DFT results

| compound | symmetry | system | experimental value | method | average volume per atom [A^3/atom] |
|---|---|---|---|---|---|
| wurtzite CdS | P63mc | at 6 GPa | CdS (P63mc) at ambient pressure: volume 25.12 Å³/atom (diffraction) | PET-OMAD-S (machine-learned potential) | 22.8 |
| CsK3Cl4 | Pm-3m | - | - | PET-OMAD-S (machine-learned potential) | 33.9 |
| α-quartz SiO2 | P3_121, #152 | - | volume 12.58 Å³/atom (298 K, diffraction) | DFT-PBEsol | 12.9 |
| rocksalt BaTe | Fm-3m, #225 | +2% biaxial strain in the (110) plane | unstrained BaTe (Fm-3m): volume 42.62 Å³/atom (diffraction) | DFT-PBEsol | 43.0 |
| Al2NbTi | I-4m2, #119 | - | - | DFT-PBE | 16.6 |
| Ga2BP3 | P3m1, #156 | - | - | PET-MAD-S 1.6 (machine-learned potential) | 17.2 |
| LuBi2O4I | P4/mmm | - | volume 17.89 Å³/atom (diffraction) | PET-OMAD-S (machine-learned potential) | 17.8 |
| Nb | Im-3m | - | volume 18.07 Å³/atom (diffraction) | GFN1-xTB (tight binding) | 19.1 |
| Hf2TiC3 | Immm | - | - | PET-OMAD-S (machine-learned potential) | 11.5 |
| AuTa3 | Fm-3m, #225 | - | AuTa3 (Pm-3n): volume 17.78 Å³/atom (diffraction) | DFT-PBEsol | 17.4 |
| rutile SnO2 | - | -1% biaxial strain in the (001) plane | unstrained SnO2 (P42/mnm): volume 11.91 Å³/atom (diffraction) | DFT-PBEsol | 12.0 |
| hcp Hf | P6_3/mmc, #194 | at 1 GPa | Hf (P63/mmc) at ambient pressure: volume 22.35 Å³/atom (diffraction) | DFT-PBEsol | 21.4 |
| tetragonal GeO2 | - | +3% biaxial strain in the (100) plane | unstrained GeO2 (P42/mnm): volume 9.20 Å³/atom (diffraction) | DFT (LDA) | 9.6 |
| α-WC | - | +1.2% uniaxial strain along [0001] | unstrained WC (P-6m2): volume 10.38 Å³/atom (diffraction) | MACE-MPA-0 (machine-learned potential) | 10.3 |
| GaAlO3 | R3m | +0.5% biaxial strain in the (0001) plane | - | PET-OMat-S+D3(BJ) (machine-learned potential) | 10.4 |
| Ta2HfC3 | P-3m1, #164 | - | - | DFT-PBE | 11.4 |
| A15 Mo3Ge | - | - | - | DFT-r2SCAN | 15.0 |
| rutile HfO2 | P42/mnm | - | HfO2 (P21/c): volume 11.53 Å³/atom (diffraction) | DFT-PBE | 12.7 |
| 2H-Ag | - | +1% uniaxial strain along [1-100] | unstrained Ag (P63/mmc): volume 17.81 Å³/atom (diffraction) | DFT-PBEsol | 16.8 |
| tetragonal PtS | - | - | volume 18.36 Å³/atom (diffraction) | r2SCAN+rVV10 | 18.5 |
| AlBN2 | P-4m2, #115 | +1% biaxial strain in the (110) plane | - | DFT-PBEsol | 8.2 |
| LaKTe2 | R-3m, #166 | - | volume 38.36 Å³/atom (diffraction) | DFT-PBEsol | 37.7 |
| α-Ca | - | - | volume 43.93 Å³/atom (298 K, diffraction) | DFT-PBEsol | 40.6 |
| TiTaGe2Si2 | F222, #22 | - | - | PET-MAD-S 1.6 (machine-learned potential) | 15.0 |